{"compound": "orthorhombic Mg2ZnO3", "space_group": "No. 71", "method": "DFT-r2SCAN", "computed band gap [eV]": 3.6}
{"compound": "monoclinic BeSb2", "space_group": "No. 15", "method": "r2SCAN+rVV10", "volume [Å³ per atom]": 26}
{"compound": "monoclinic Zr2MnCoSi2", "space_group": "No. 11", "method": "DFT-r2SCAN", "volume [Å³ per atom]": 15}
{"compound": "cubic Mn22CoB6", "space_group": "No. 225", "method": "DFT-r2SCAN", "volume [Å³ per atom]": 11}
{"compound": "monoclinic Ca2Cu5N3", "space_group": "No. 11", "method": "DFT-r2SCAN", "magnetic moment [μB per atom]": 0.0}
{"compound": "monoclinic Cu5Si3", "space_group": "No. 11", "method": "DFT-r2SCAN", "density [g/cm³]": 6.29, "energy above competing phases [meV/atom]": 48, "cohesive energy [eV/atom]": 4.20, "states at Fermi level [per eV per atom]": 0.24}
{"compound": "hexagonal ReB2", "space_group": "P63/mmc", "measured": "linear thermal expansion coefficient 4.5 10⁻⁶/K (in the basal plane, 300 K, high-temperature X-ray powder diffraction)", "method": "DFT-r2SCAN", "mean linear thermal expansion at 300 K in the full quasi-harmonic approximation by r2SCAN [10⁻⁶/K]": 3.9, "share of the positive part of the expansion at 300 K that modes with a negative Grüneisen parameter cancel, by r2SCAN [%]": 0.00}
{"compound": "tetragonal InGaGe2Te(118)", "space_group": "No. 119", "method": "r2SCAN+rVV10", "surface energy [J/m²]": 0.7}
{"compound": "triclinic Co2B2O3Se3", "space_group": "No. 1", "method": "r2SCAN+rVV10", "density [g/cm³]": 4.94, "energy above competing phases [meV/atom]": 67, "cohesive energy [eV/atom]": 5.32, "states at Fermi level [per eV per atom]": 0.17}
{"compound": "monoclinic SrSc2SiO6", "space_group": "No. 4", "method": "the learned potential PET-MAD, at its own relaxed structure and not DFT's", "volume in a learned potential, at its own relaxed structure [Å³ per atom]": 12.40, "formation energy in a learned potential, at its own relaxed structures [eV per atom]": -3.495, "energy above rivals in a learned potential, at its own relaxed structures [meV per atom]": 85}
{"compound": "hexagonal W3BC2(10-10)", "space_group": "No. 187", "method": "DFT-r2SCAN", "surface energy [J/m²]": 2.7}
{"compound": "Nb11O13", "space_group": "P4/mmm", "method": "DFT-r2SCAN", "formation energy [eV per atom]": -2.3}
{"compound": "Cr6Ga3CN2", "space_group": "Cmcm", "method": "DFT-r2SCAN", "largest atomic moment [μB]": 2.28, "magnetisation [T]": 0.00, "size of the spin polarisation at Fermi level [%]": 0.00, "lead of parallel spins over the best other order [meV per magnetic atom]": -140}
{"compound": "monoclinic Nb3MnC", "space_group": "No. 8", "method": "DFT-r2SCAN", "formation energy [eV per atom]": -0.2}
{"compound": "monoclinic MgSnBi2", "space_group": "No. 10", "method": "r2SCAN+rVV10", "volume [Å³ per atom]": 36}
{"compound": "orthorhombic Zn2MoO5", "space_group": "No. 71", "method": "DFT-r2SCAN", "magnetic moment [μB per atom]": 0.0}
{"compound": "tetragonal MgMoCo", "space_group": "No. 99", "method": "DFT-r2SCAN", "remark": "the magnetic order is undecided", "magnetic moment [μB per atom]": 0.5}
{"compound": "hexagonal Ti2Nb7WSe14S2", "space_group": "No. 187", "method": "r2SCAN+rVV10", "density [g/cm³]": 6.55, "energy above competing phases [meV/atom]": 21, "cohesive energy [eV/atom]": 5.34, "states at Fermi level [per eV per atom]": 0.25}
{"compound": "cubic HfOs", "space_group": "No. 221", "method": "derived from r2SCAN and from the RPA on formation and cohesion (on r2SCAN's orbitals)", "excess of the RPA's formation energy over the functional's [eV per atom]": 0.05}
{"compound": "tetragonal TiPd2Cu", "space_group": "No. 123", "method": "DFT (LDA)", "bulk modulus [GPa]": 206}
{"compound": "triclinic MnInO2(BO3)", "space_group": "No. 2", "method": "r2SCAN+U", "remark": "the magnetic order is undecided", "largest atomic moment [μB]": 3.31, "magnetisation [T]": 0.43, "size of the spin polarisation at Fermi level [%]": 100, "lead of parallel spins over the best other order [meV per magnetic atom]": 0.0}
{"compound": "trigonal Cu2Mo2S5", "space_group": "No. 164", "method": "r2SCAN+rVV10", "density [g/cm³]": 5.54, "energy above competing phases [meV/atom]": 195, "cohesive energy [eV/atom]": 4.50, "states at Fermi level [per eV per atom]": 0.29}
{"compound": "Mn2SiO4", "space_group": "I-42d", "method": "r2SCAN+U", "computed least direct gap [eV]": 3.23}
{"compound": "monoclinic CaMnSiO5", "space_group": "No. 15", "method": "DFT-r2SCAN", "magnetic moment [μB per atom]": 0.0}
{"compound": "tetragonal WMn4SiB2(102)", "space_group": "No. 140", "method": "DFT-r2SCAN", "work function [eV]": 4.4}
{"compound": "tetragonal Ni3Pd13Te2", "space_group": "No. 123", "method": "r2SCAN+DMFT at 600 K with a fixed double counting", "magnetic ions' share of the states at the poorer edge of the gap by DMFT, taken as 0 if there is no gap or a wide band sets it [%]": 0.00}
{"compound": "AgHg2InTe4", "space_group": "I-42m", "system": "(101) surface", "method": "r2SCAN+rVV10", "remark": "perhaps lowered by a distortion", "surface energy [J/m²]": 0.3}
{"compound": "monoclinic Nb2SiO5", "space_group": "No. 12", "method": "DFT-r2SCAN", "computed least direct gap [eV]": 1.12}
{"compound": "cubic Cr3Be3C", "space_group": "No. 227", "method": "DFT-PBEsol", "volume [Å³ per atom]": 9}
{"compound": "tetragonal Fe2CoNi2Pt(001)", "space_group": "No. 123", "method": "DFT-r2SCAN", "surface energy [J/m²]": 2.3}
{"compound": "orthorhombic Cu2HgRuSe4", "space_group": "No. 29", "method": "r2SCAN+rVV10", "volume [Å³ per atom]": 19}
{"compound": "orthorhombic LiSbO3(012)", "space_group": "No. 52", "method": "DFT-r2SCAN", "surface energy [J/m²]": 1.3}